First-principles data

formula	space group	system	theory	remark	result	experimental value
chalcopyrite CdGeP2	I-42d	-	HSE06@PBE	-	calculated bandgap 1.6 eV	band gap 1.8 eV
niobium vanadium gallium germanide Nb₃V₃GaGe	R3, #146	-	PBE	-	density of electronic states g(E) within roughly 0.2 eV on either side of the Fermi level 1.648 states/eV per atom	-
tin silicide SnSi	Pmma, #51	biaxially strained by -1% in the (010) plane	MACE-MPA-0 (machine-learned potential)	-	volume 27 A^3/atom	-
hexagonal ZnTe	P6₃mc, #186	-	PBE0	-	calculated bandgap 2.9 eV	ZnTe (P63mc): band gap 2.3 eV (nanostructure, micro-photoluminescence of single nanowires at room temperature)
CuPbOS	Pmmm, #47	-	PBE	-	mean Fermi speed 4.626 10⁵ m/s	-
CoLa₂SiO₆	P4/mmm, #123	keeping the La₂CoTiO₆ lattice	vdW-DF	doubtful	total magnetic moment per atom 0.2 μB per atom	-
Au₅Bi intermetallic	R32, #155	uniaxial strain ∥ [11̄00]: +0.8%	PBE	-	volume 20 A^3/atom	-
Nb₂TaCN₂	Imm2, #44	biaxially strained by -1.5% in the (001) plane	r²SCAN	-	a-axis lattice constant 3.072 Å; lattice parameter b 4.322 Å; c-axis lattice parameter 9.768 Å; mass per unit volume 10.42 g/cm3; mean NN distance 2.146 Å; smallest first-neighbour distance of carbon 2.112 Å	-
hafnium zirconium carbide Hf₃Zr₂C₅	R3̄m, #166	+2% axial strain along [0001] at fixed cross-section	PET-OMat-S (machine-learned potential)	-	energy difference ΔE with respect to the unstrained lattice 6.712 meV atom⁻¹; uniaxial stress (+ tensile, − compressive) 8.377 GPa	-
wurtzite InP	P6₃mc, #186	at 0.5 GPa	HSE06	-	calculated bandgap 1.3 eV	InP (P63mc): band gap 1.42 eV (nanostructure, 300 K, photoluminescence)
α-Fe	-	-	PBEsol	-	elastic constant C12 178.5 GPa; elastic constant C44 131.3 GPa; highest spin magnetic moment among all atomic sites 2.140 μ_B	C12 135 GPa (single crystal, 293 K), C44 116 GPa (α, 298 K), ordered moment 2.2 μB (for Fe, polarized neutron diffraction)
yttrium nitride YN	P6₃/mmc, #194	starting prototype: wurtzite	PET-OMAD-S (machine-learned potential)	-	E − E_rocksalt 116.1 meV atom⁻¹	-